| formula | space group | case | expt. | functional | remark | result |
|---|---|---|---|---|---|---|
| CuSiPS | R3m, no. 160 | - | - | r2SCAN | - | lowest optical phonon frequency at Γ (imaginary shown as negative) 94.30 cm-1; basal-plane (⊥ c) lattice thermal conductivity at T = 300 K 18.60 W/(m K) |
| manganese gallium nitride | P4/mmm, no. 123 | - | - | MS1 | not the ground state | magnetization M 0.00 μB/atom |
| Mg2Si2P2SbAs | P1, no. 1 | - | - | PBEsol+SOC | doubtful: it includes the strain energy of another functional's geometry | formation energy -0.26 eV per atom |
| titanium orthosilicate | Cmmm, no. 65 | - | - | r2SCAN | - | directionally averaged hole effective mass (harmonic mean) 1.738 mₑ; G_H 160.9 GPa; VRH Young's modulus 402.6 GPa; ν_H 0.251; speed of sound (longitudinal, polycrystalline) 10.67 km/s |
| Mg2Sn2P3As | C2, no. 5 | - | - | PBEsol+D3(BJ) | - | formation energy -0.25 eV per atom |
| CdHgS2 | P-4m2, no. 115 | 2 + 2 superlattice | - | v2-sregTM | - | calculated VBM–CBM gap 0.43 eV |
| MgTi2Zn | P4mm | - | - | r2SCAN+SOC | - | density of states within about 0.2 eV of the Fermi energy 0.775 states/eV per atom; ⟨v_F⟩ 2.937 10⁵ m/s |
| magnesium hexafluorotitanate | Fm-3m, no. 225 | - | - | RPA@r2SCAN | - | formation energy -3.60 eV per atom |
| CuPS3 | P4_2/mnm, no. 136 | +2.4% uniaxial strain along [001] | unstrained CuPS3 (P42/mnm): band gap = 2.2 eV (298 K, UV-vis diffuse reflectance) | DD-r2SCANH | - | calculated VBM–CBM gap 2.38 eV |
| Nb4B2SnTe | P-6m2 | - | - | HSE06 | - | cell volume per atom 16.4 Å³ per atom |
| In5Al2Sb7 | I-4m2, no. 119 | - | - | r2SCAN | - | formation energy -0.24 eV per atom |
| BaCa2O3 | Immm | - | - | WC | - | calculated VBM–CBM gap 2.66 eV |